crystal  space group  case  experimental value  functional  remark  result
InSbSe2  R-3m  (11-20) surface, 10.4 Å film  -  DFT (r2SCAN)  -  average nearest-neighbor distance 2.837 Å; separation of the film's two opposite outermost atomic planes 8.539 Å; closest atom–atom distance 2.718 Å
ZrPt6Zn5  C2/m  neutral Zr_Pt center (next to 4 Pt, 7 Zn and 1 Zr), 36 atoms per supercell  -  AM05  -  N(E) within ~0.4 eV of EF 0.319 states/eV per atom
Li2CuSn2  I41/amd  (101) surface, 8.6 Å film  -  SG4  -  work function Φ 3.56 eV
YTi2Pd9  P4/mmm  -  -  vdW-DF2  -  N(E) within ~0.4 eV of EF 0.294 states/eV per atom
ordered Ta0.5Nb0.5Pt2  Cmmm  -  -  hybrid DFT (HSE06)  -  computed band gap Eg 0.00 eV
Sc2WBiO8  Cmmm  -  -  DFT (PBEsol)  -  wavenumber of the lowest-lying optical phonon at the Brillouin zone centre (negative if imaginary) 47.48 cm-1
(100)-oriented ordered PtGe0.5Sn0.5 surface  Pmmn  7.9 Å thick  -  hybrid DFT (HSE06)  doubtful  N(E) within ~0.2 eV of EF 0.374 states/eV per atom
SrZn3  Pmmn  -  -  DFT (PBEsol)  -  N(E) within ~0.4 eV of EF 0.496 states/eV per atom
Ba2AuSe  Cmcm  -  -  DFT (r2SCAN)  -  mean atomic volume 35.6 Å³/atom
(110)-oriented HoOH surface  F-43m  3.7 Å thick  -  DFT (PBEsol)  -  largest atomic spin magnetic moment 3.806 μB
(10-10)-oriented Sc3RhNi2Sn3 surface  P-62m  6.3 Å thick  -  DFT (r2SCAN)  -  work function Φ 3.78 eV
BeCd3S2Te2  R3m  -  -  DFT (r2SCAN)  -  ΔEf -0.65 eV per atom
Hf5C4N  C2/m  (100) surface, 4.7 Å film  -  DFT (r2SCAN)  -  N(E) within ~0.2 eV of EF 0.830 states/eV per atom
BaPt2Cd4  P42/mnm  Hg_Cd center, 1 out of 16  -  r2SCAN+D3(BJ)  -  substitutional energy 0.15 eV
Ta2VFe  Fm-3m  (110) surface, 4.3 Å film  -  DFT (PBEsol)  -  surface energy γ 2.71 J/m²
Ca4YSe5  I4/m  Cl_Se center (next to 4 Ca and 2 Y), 1 out of 15  -  HSEsol  -  N(E) within ~0.4 eV of EF 0.236 states/eV per atom
beta-PbO2  P42/mnm  -  a = 4.93, c = 3.37 Å (rutile)  DFT (r2SCAN)  -  a-axis lattice constant 4.984 Å; c lattice constant 3.407 Å
(11-20)-oriented Mg4Pd3Au surface  R-3m  11.2 Å thick  -  hybrid DFT (HSE06)  doubtful: it includes the strain energy of another functional's geometry  surface energy γ 1.05 J/m²
AuCu2  I41/amd  (001) surface, 5.7 Å film  -  HISS  doubtful: it includes the strain energy of another functional's geometry  surface energy γ 1.12 J/m²
CrCl2I  Cmcm  -  -  r2SCAN+rVV10  not the ground state; doubtful  CBM effective mass 0.48 mₑ
Ti2NbCo8Al  Fmmm  -  -  SevenNet-0 (machine-learned potential)  -  incompressibility 176 GPa
NbIr3  No. 221  Bi atom occupying an Ir lattice site, 1 in 24  -  hybrid DFT (HSE06)  -  N(E) within ~0.4 eV of EF 0.273 states/eV per atom
(11-20)-oriented NaAcPo2 surface  R-3m  9.6 Å thick  -  DFT (r2SCAN)  -  computed minimum vertical band gap 1.829 eV
(100)-oriented SrMnSi surface  P4/nmm  3.9 Å thick  -  PBEsol+SOC  -  work function Φ 3.50 eV
FeGa5  I4/mcm  Si_Ga center (2-fold site), 1 out of 20  -  WC  -  N(E) within ~0.4 eV of EF 0.604 states/eV per atom; spin polarization near EF -11.04 %; largest atomic spin magnetic moment 0.276 μB
MgScNb2N4  P2/m  neutral Sc_Mg center, 32 atoms per supercell  -  hybrid DFT (HSE06)  -  N(E) within ~0.4 eV of EF 0.251 states/eV per atom
(100)-oriented PdAu4In surface  C2/m  4.3 Å thick  -  hybrid DFT (HSE06)  -  work function Φ 4.99 eV
Sb2S2Te  R-3m  nanosheet, 2 ML  -  rev-vdW-DF2  -  ionization energy 5.91 eV
ordered Sn0.25Ge0.25Si0.5O2  P2  -  -  DFT (PBEsol)  -  computed max. energy gap near EF 2.863 eV; computed energy of the lowest unoccupied state relative to the highest occupied state 2.863 eV
MgTe  R-3m  nanosheet, 2 ML  bulk MgTe (F-43m): band gap 3.5 eV (quoted in the Experimental column of Table 1)  HSEsol  -  computed minimum vertical band gap 3.541 eV
(110)-oriented NbMnFeAl surface  F-43m  10.4 Å thick  -  DFT (r2SCAN)  -  N(E) within ~0.2 eV of EF 0.707 states/eV per atom; spin polarization near EF -6.51 %; largest atomic spin magnetic moment 3.300 μB
(001)-oriented AuAg surface  Imma  10.1 Å thick  -  MS-B86bl  doubtful  N(E) within ~0.2 eV of EF 0.256 states/eV per atom